Computed values

Cl3IPt (space group C2/m), (001) plane strained biaxially by +2.4% by r²SCAN+D3(BJ) (remark: doubtful: this method may have relaxed the cell to another structure than the given one) => theoretical lowest direct bandgap 0.691 eV
4H-tin disulfide, (0001) plane strained biaxially by +3% by GW (G0W0@PBE) => theoretical lowest direct bandgap 1.983 eV [experiment: unstrained SnS2 (CdI2 type, P-3m1): smallest direct gap = 2.88 eV (single crystal, forbidden direct transitions, optical absorption)]
ordered In0.5Ga0.5As0.5P0.5 (space group P-4m2) by mTASK => theoretical lowest direct bandgap 1.505 eV
strontium indate (space group P2_1/m) by HSE06 => theoretical lowest direct bandgap 3.708 eV [experiment: SrIn2O4 (tunnel structure, Pnma): band gap = 3.6 eV]
CuAlO2 (space group Pna21) by HSE06 => theoretical lowest direct bandgap 1.944 eV
ordered Cd0.125Hg0.5Zn0.375Te (space group P3m1) by r²SCAN+D4 => theoretical lowest direct bandgap 0.243 eV
β-Ga2O3 (space group C2/m) by DD-r²SCANH => theoretical lowest direct bandgap 5.514 eV [experiment: smallest direct gap = 4.9 eV (β, ARPES)]
MgGa2GeN4 (space group I-42m) by HSE06 => theoretical lowest direct bandgap 3.429 eV
I6InNa2Y (space group R3), lattice fixed to that of Na2InBiI6 by r2SCAN => theoretical lowest direct bandgap 2.962 eV
ordered Cu2ZrSe1.5S1.5 (space group Cm) by vdW-DF3-opt1 => theoretical lowest direct bandgap 0.568 eV
AlGa4In2N7 (space group Imm2) by r²SCAN+rVV10 => theoretical lowest direct bandgap 1.167 eV
Ag2Mo3O16S3 (space group C2) by HSE06 => theoretical lowest direct bandgap 3.347 eV
BiBr6Fr (space group R-3), +2.25% biaxial strain in (11-20), no Poisson relaxation by HSE06 => theoretical lowest direct bandgap 1.354 eV
zinc-blende ZnS (space group F-43m) by WC => theoretical lowest direct bandgap 1.995 eV [experiment: band gap = 3.7 eV (zinc blende)]
Al2Ga2In3P7 (space group R3m) by LDA => theoretical lowest direct bandgap 0.961 eV
ordered Ge0.25Si0.75O2 (space group Pmmm) by B3LYP => theoretical lowest direct bandgap 6.421 eV
Zr3S2Se4 (space group R3), -1% uniaxial strain along [0001] by r²SCAN+D3(BJ) => theoretical lowest direct bandgap 1.417 eV
Cd2ZnSeTe2 (space group P3m1) by r2SCAN => theoretical lowest direct bandgap 0.903 eV
AsF4O4P3 (space group P1) by LDA => theoretical lowest direct bandgap 3.856 eV
ordered Ge0.125Si0.875 (space group Cm), -2.4% biaxial strain in (001), no Poisson relaxation by GLLB-SC => theoretical lowest direct bandgap 1.204 eV
SrPb5S6 (space group C2/m) by HSE06 => theoretical lowest direct bandgap 1.541 eV
MgCdSi2P4 (space group I-4), +2.4% biaxial strain in the (001) plane by PBEsol => theoretical lowest direct bandgap 1.118 eV
InGa3O6 (space group R-3), on the lattice of InAl3O6 by HSE06 => theoretical lowest direct bandgap 4.894 eV [experiment: In0.5Ga1.5O3 (alloy, monoclinic beta-Ga2O3 type (dominant), C2/m): band gap = 4.55 eV (film)]
wurtzite zinc oxide (space group P6_3mc), shear strain of +6.75% between the [0001] and [1-100] directions by PBEsol => theoretical lowest direct bandgap 0.674 eV [experiment: unstrained ZnO (hexagonal, P63mc): band gap = 3.3 eV]